Computed values

compound	space group	method	remark	result	experimental value
CoNiSi	Pmc21, orthorhombic	DFT (r2SCAN)	-	net magnetic moment μ 0.0 μ_B/atom	-
Ba2(O2)(OH)2	C2/m	DD-r²SCANH with spin-orbit coupling	-	theoretical Eg 6.7 eV	-
HfNbC2 (001)	P4/nmm, tetragonal	DFT (r2SCAN)	on (001), O next to Nb, H to C and Nb	r2SCAN E_act for H2O_ads dissociation 0.59 eV; transition-state (TS) energy for H2O splitting at the r2SCAN level -0.01 eV	-
LiSc2Nb6O11	P-3m1, trigonal	DFT (r2SCAN)	-	cell volume per atom 12 Å3/atom	-
SmBO3	C2/c, monoclinic	DFT (r2SCAN)	-	heat of formation -3.3 eV per atom	-
WO3	P-3, trigonal	DFT (r2SCAN)	-	heat of formation -2.2 eV per atom	WO3 (P21/c): formation enthalpy = -201.45 kcal/mol (298 K, yellow form)
PaPd5Hg2	P4/mmm, tetragonal	DFT (r2SCAN)	-	shear modulus of elasticity 23 GPa; elastic modulus (E) 65 GPa	-
Cs2MnSe2	P42/m, tetragonal	r²SCAN+rVV10	-	shear modulus of elasticity 5 GPa; elastic modulus (E) 12 GPa	-
GeO2	Pbcn, orthorhombic	DFT (r2SCAN)	-	decomposition energy (negative if stable) 26 meV atom⁻¹	-
YSc3C3	P213, cubic	r²SCAN+rVV10	-	cell volume per atom 14 Å3/atom	-
Li32Hf16AsN31	P3m1, trigonal	hybrid DFT (HSE06)	-	theoretical energy gap including spin-orbit interaction 2.43 eV	-
ordered Zr0.5Ti0.5NiGe	P-4m2, tetragonal	hybrid DFT (HSE06)	-	theoretical Eg 0.8 eV	-
Na3CuTa3NbO12	R3, rhombohedral	hybrid DFT (HSE06)	-	theoretical Eg 2.4 eV	-
MgPH	C2, monoclinic	hybrid DFT (HSE06)	-	cell volume per atom 19 Å3/atom	-
Sr(NO3)2	Pa-3	DFT (PBEsol)	-	cell volume per atom 13 Å3/atom	volume = 13.29 Å³/atom (173 K, diffraction)
Fe3Pd8 (112)	C2/m, monoclinic	DFT (r2SCAN)	-	surface energy γ 1.8 J/m^2	-